Simulation summary

Within DFT (r2SCAN), GaPtTi [P6₃/mmc] is found to have a calculated band gap of 0.00 eV. Within TASK, Ga₂ZnGeN₄ [I4̄2m] is found to have a calculated smallest direct gap of 2.666 eV. As measured, Ga2ZnGeN4 (alloy, P63mc) has a band gap of 3.02 eV. Within DFT-PBEsol, Sc₂Sr₂O₅ [C2/m] is found to have a mean electron effective mass of 0.89 m_e. PtZnTiMg [F4̄3m] was studied in HISS, where its density of states within about 0.2 eV of the Fermi level equals 0.373 states/eV per atom and its mean Fermi velocity equals 3.785 10⁵ m/s.